Simulation summary

Crystal, Space group, System, Functional, Remark, Result, observed
ordered KI0.75Cl0.25, Pm-3m, -, DFT (PBEsol), -, mean electron mass 0.35 electron masses, -
PdNiGeSi, Pm, "neutral Va_Ni (site 2 of 2), 32-atom cell", DFT (PBEsol), -, mean outward shift of the defect site's first shell of neighbours -0.052 Å; largest shift of a host atom 0.156 Å, -
Bi2InSbSe6, Cm, -, PBE+D3(BJ), -, mean distance from Se to its 3 nearest neighbours 2.850 Å, -
ordered In0.5Al0.5P0.5As0.5, R3m, -, DFT (PBE), -, volume 25 Å³ per atom, -
Al2NP, P3m1, under -2% of biaxial strain in the (0001) plane (on the ordered crystal's own axes), DFT (PBEsol), -, lattice constant a 3.390 Å; lattice constant c 5.839 Å, -
TiNbO4(100) surface, Cmmm, 10.0 Å film, DFT (PBE), -, surface energy 0.8 J/m², -
W3MoS2Se6, P3m1, "As substituting for Se (site 3 of 6), 16.7% As", PBE+D3(BJ), -, lattice constant a 3.230 Å; lattice constant c 25.15 Å; mean distance from the doped site to its 3 nearest neighbours 2.585 Å; change in volume per atom -1.287 %, -
gallium(II) sulfide (GaS), -, "neutral Va_Ga in a sheet, 36-atom cell", DFT (PBE), -, computed widest gap near the Fermi level 1.663 eV; computed gap between filled and empty levels 0.000 eV, -
ordered In0.5Ga0.25Al0.25P, Pmm2, "neutral Va_Ga, 32-atom cell, from the pure elements", DFT (PBE), -, defect formation energy 4.5 eV, -
lutetium (Lu), P63/mmc, "(0001) slab, 16.4 Å film", DFT (r2SCAN), -, density of states within about 0.2 eV of the Fermi level 2.098 states/eV per atom, -
Hf2TaC3, Immm, -, DFT (PBE), -, "density of states within about 0.4 eV of the Fermi level 0.224 states/eV per atom; Drude plasma energy (mean over directions) 5.556 eV; resistivity times mean free path, ρλ (mean over directions) 12.61 10⁻¹⁶ Ω m²; energy of mixing from TaC and HfC in the Fm-3m structure -37.27 meV/atom", -
CaAl2Si2-type BaCd2As2, P-3m1, -, r2SCAN+D3(BJ)-ATM, -, computed smallest direct gap 0.771 eV, "band gap = 0.73 eV (powder, photoluminescence)"
LiCaP, P31m, "Mg substituting for Li, 1 in 9", AM05, doubtful: it includes the strain energy of another functional's geometry, substitution energy 1.2 eV, -
RbTlO(100) surface, P4/nmm, 12.7 Å film, LAK, doubtful: it includes the strain energy of another functional's geometry, surface energy 0.3 J/m², -
Be4NiSi, F-43m, "neutral Va_Be, 24-atom cell, from the pure elements", PET-OMat-S (machine-learned potential), -, defect formation energy 0.2 eV, -
ordered Hf0.5Ti0.5O2(001) surface, P21, 10.2 Å film, LDA+U, -, ionization potential 4.4 eV, -
Sn4S5Se3, P1, "neutral Se-on-S antisite (site 1 of 5), 24-atom cell, from the pure elements", PET-OMat-S (machine-learned potential), doubtful: it includes the strain energy of another functional's geometry, defect formation energy 0.2 eV, -
Fe3Ni2, -, "(001) surface slab, about 13 Å thick ({100} on the underlying tetragonal axes), with Pd for the outermost Ni", DFT (PBEsol), -, density of states within about 0.2 eV of the Fermi level 0.802 states/eV per atom; spin polarisation near the Fermi level -52.82 %; largest spin moment on one atom 2.803 μB, -
InGaNAs, P3m1, "(11-20) surface, 5.6 Å film", PET-MAD-S 1.6 (machine-learned potential), -, surface energy 0.2 J/m², -
ordered MoS1.25Se0.75, P3m1, "As_S (site 3 of 5), 20% As", DFT (LDA), -, computed gap between filled and empty levels 0.000 eV, -
MgSiO3, C2/m, "(100) surface, 6.3 Å film", HSE06@PBE, -, ionization potential 9.1 eV, -
Mg3Sn, Pm-3m, -, DFT (PBEsol), -, density of states within about 0.2 eV of the Fermi level 0.403 states/eV per atom; mean Fermi velocity 9.546 10⁵ m/s, -
Sn2ZrGeSi4O16, Fmmm, -, DFT (r2SCAN), doubtful: the cell and its end members may not have kept one structure, energy of mixing from SnGeSi2O8 and SnZrSi2O8 in the Pmmm structure 11.53 meV/atom, -
layered Li2MnO3, C2/m, "neutral Li vacancy (site 1 of 3), 36-atom cell", DFT (LDA), -, mean outward shift of the defect site's first shell of neighbours 0.057 Å; largest shift of a host atom 0.074 Å, -